According to HSE06 hybrid DFT, BaBSe3 (space group P1, #1) has a theoretical minimum direct energy gap of 2.132 eV. According to mBJ, Sc2BiSbO8 (space group Cmmm) has a theoretical minimum direct energy gap of 1.782 eV. According to M06-SX, wurtzite ZnS (space group P63mc, #186) (-1.2% uniaxial strain parallel to [11-20]) has a theoretical minimum direct energy gap of 3.547 eV. As measured, unstrained ZnS (P63mc) has a band gap of 3.87 eV. At the rSCAN level, RaAuSeF (space group P4/nmm) shows a theoretical minimum direct energy gap of 0.554 eV. According to r²SCAN+D3(BJ)-ATM, CaAl2TiO6 (space group R3) has a theoretical minimum direct energy gap of 3.650 eV. According to r2SCAN meta-GGA, Ca2TiO4 (space group I4/mmm) (on the lattice of Ca2SiO4) has a theoretical minimum direct energy gap of 2.893 eV. According to HSE06 hybrid DFT, Ag4TiTe3S (space group Cm, #8) has a theoretical minimum direct energy gap of 1.892 eV. According to HSE06 hybrid DFT, CuHg2BS4 (space group I-4) has a theoretical minimum direct energy gap of 1.333 eV and a directionally averaged hole effective mass (harmonic mean) of 0.355 m_0. According to r²SCAN+SOC, Fr2AgScBr2Cl4 (space group I4/mmm, #139) has a theoretical minimum direct energy gap of 3.409 eV. According to HSE06 hybrid DFT, Al3NP2 (space group Imm2, #44) has a theoretical minimum direct energy gap of 1.049 eV. According to DSH, CsRb2At3 (space group P-3m1) (+1% biaxial strain in the (0001) plane, other dimensions held) has a theoretical minimum direct energy gap of 5.471 eV. At the HSE06 hybrid DFT level, ordered RbLi2P0.5Sb0.5 (space group Pmm2, #25) shows a theoretical minimum direct energy gap of 1.176 eV.